Experimentally, WSSe (R3m) has an optical gap of 1.84 eV (film, 1 layer, photoluminescence band centre).
Task: estimate the N12-SX result for WSSe in P3m1 (-0.75% biaxial strain in the (0001) plane).
Answer: computed energy gap 1.3 eV

Task: estimate the r²SCAN result for RbGaHf2O6 in P4/mmm (+3% biaxial strain in the (110) plane).
Answer: a 6.012 angstrom, lattice parameter c 4.164 angstrom, ρ 6.716 g/cm³, mean nearest-neighbour distance 2.091 angstrom, smallest first-neighbour distance of gallium 1.896 angstrom and longest center-to-vertex distance in the Ga coordination polyhedron 1.941 angstrom

Q: What does GGA-PBEsol give for Nb3Si5C8 in P3m1 (+1.2% uniaxial strain along [1-100])?
A: The density of states N(E) averaged over approximately E_F ± 0.4 eV is 0.346 states/eV per atom, the E_strain is 1.610 meV atom⁻¹ and the uniaxial stress σ (positive in tension) is 4.049 GPa.

Task: estimate the r²SCAN+D3(BJ) result for Ag5Au2 in I4/mmm (+2% biaxial strain in the (100) plane).
Answer: volume per atom 17 A^3/atom